Calculated properties

Within hybrid DFT (HSE06), CaF2-type cobalt disilicide is found to have a mean density of states in a window of roughly ±0.4 eV centred on EF of 0.261 states/eV per atom.
The (001) surface plane of In2Te (indium telluride) (C2/m) (18.5 Å slab) was studied in DFT (PBEsol), where its mean nearest-neighbour (NN) spacing equals 3.050 angstrom, its separation of the film's two opposite outermost atomic planes equals 16.18 angstrom and its shortest interatomic distance equals 3.013 angstrom.
Experiment gives undoped CuCNS (beta, hexagonal (rhombohedral), R3m) a band gap of 3.6 eV (powder, UV-visible absorption). Within GW (G0W0 from r²SCAN), Te substituting for Cu in 3R β-CuCNS (R3m) (1 in 8) is found to have a calculated largest energy gap near the Fermi level of 1.301 eV and a calculated electronic gap between occupied and empty levels of 0.964 eV.
Within DFT (PBEsol), the (11-20) surface of SrAuBi (P-6m2) (11.9 Å film) is found to have a mean density of states in a window of roughly ±0.2 eV centred on EF of 0.356 states/eV per atom.
Within DFT (PBEsol), Ir3Ge (iridium germanide) (I4/mcm) is found to have a compression modulus of 312 GPa.
Within r²SCAN+rVV10, a neutral vacancy on the Ti sublattice (VTi) (site 2 of 2) in Ti3FeS6 (titanium iron sulfide) (P-31c) (40-site supercell) is found to have a mean density of states in a window of roughly ±0.4 eV centred on EF of 0.439 states/eV per atom, a spin polarization around the Fermi energy of -46.02 %, a total magnetization of the cell of 15.81 μB and a largest single-site spin moment (m_max) of 3.648 μB.
CaCu3Si3GeO12 (R-3) was studied in hybrid DFT (HSE06), where its compression modulus equals 267 GPa.
The (010) surface plane of Ca3Ga2Ge2 (calcium gallium germanide) (Immm) (6.7 Å slab) was studied in hybrid DFT (HSE06), where its E_vac − EF equals 3.53 eV.
A neutral Ru vacancy in Sc4RuInGa2 (R-3m) (32-atom cell, from the pure elements) was studied in SCAN+rVV10 (remark: doubtful: it includes the strain energy of another functional's geometry), where its ΔEf equals 1.62 eV.
Within WC, an In dopant on a Tl site (InTl) in intermetallic Li2Tl (Cmcm) (substitution level 1/12) is found to have a mean density of states in a window of roughly ±0.4 eV centred on EF of 0.290 states/eV per atom.
Within hybrid DFT (HSE06), FeSb2O6 (P4_2/mnm) is found to have a mean density of states in a window of roughly ±0.4 eV centred on EF of 0.089 states/eV per atom, a spin polarization around the Fermi energy of -94.88 % and a largest single-site spin moment (m_max) of 3.600 μB.
Within hybrid DFT (HSE06), intermetallic WCoRh (Imm2) is found to have a mean density of states in a window of roughly ±0.4 eV centred on EF of 0.481 states/eV per atom, a spin polarization around the Fermi energy of -24.05 % and a largest single-site spin moment (m_max) of 1.956 μB.
intermetallic Ta5Ru (010) (Cmmm) (20.5 Å slab) was studied in vdW-DF2 (remark: doubtful: it includes the strain energy of another functional's geometry), where its γ_surf equals 2.26 J m-2.
Within DFT (PBEsol), a (110)-oriented film of intermetallic YNiCu (~9 Å thick, indexed on the ordered crystal's axes, outermost Cu replaced by Au) is found to have a calculated band gap Eg of 0.00 eV.
Within DFT (PBEsol), neutral antisite Pt on the Ta sublattice (PtTa) in intermetallic TiTaCo4Pt2 (Pmm2) (32-site supercell) is found to have a mean density of states in a window of roughly ±0.4 eV centred on EF of 0.956 states/eV per atom, a spin polarization around the Fermi energy of -42.96 %, a total magnetization of the cell of 14 μB and a largest single-site spin moment (m_max) of 1.168 μB.
Within r²SCAN+D3(BJ)-ATM+SOC, a 2D form of InS (indium(II) sulfide) (R-3m) (thickness of 2 layers) is found to have an EA of 4.58 eV.
intermetallic NbAu (P4/mmm) was studied in rev-vdW-DF2, where its mean density of states in a window of roughly ±0.2 eV centred on EF equals 0.876 states/eV per atom and its mean Fermi velocity ⟨vF⟩ equals 5.384 10⁵ m/s.
A neutral vacancy on the Mn sublattice (VMn) in intermetallic MnCoPdNi (P4_2/mmc) (32-site supercell) was studied in DFT (r2SCAN), where its mean density of states in a window of roughly ±0.4 eV centred on EF equals 0.653 states/eV per atom, its spin polarization around the Fermi energy equals -51.20 %, its total magnetization of the cell equals 48.96 μB and its largest single-site spin moment (m_max) equals 3.776 μB.
Within hybrid DFT (HSE06), antifluorite magnesium methanide is found to have a ΔHf of 0.21 eV per atom.
Within DFT (r2SCAN), shandite-type Pd3Pb2Se2 is found to have a mean density of states in a window of roughly ±0.4 eV centred on EF of 0.345 states/eV per atom.
As measured, undoped MgTiO3 (geikielite, R-3) has a band gap of 3.7 eV. Ni substituting for Ti in LiNbO3-type MgTiO3 (R3c) (1 in 8) was studied in hybrid DFT (HSE06), where its calculated largest energy gap near the Fermi level equals 2.989 eV and its calculated electronic gap between occupied and empty levels equals 2.989 eV.
Within DFT (r2SCAN), a neutral vacancy on the Ge sublattice (VGe) in SrCoRuGe2 (strontium cobalt ruthenium germanide) (I-4m2) (25-atom simulation cell, with respect to the elemental phases) is found to have a ΔEf of 3.14 eV.
Within DFT (PBEsol), a neutral vacancy on the Rh sublattice (VRh) in intermetallic Mg3RhAg2 (P-3m1) (48-atom simulation cell, with respect to the elemental phases) is found to have a ΔEf of 1.02 eV.
SrRu2SiP (I4mm) was studied in hybrid DFT (HSE06), where its mean density of states in a window of roughly ±0.4 eV centred on EF equals 0.351 states/eV per atom.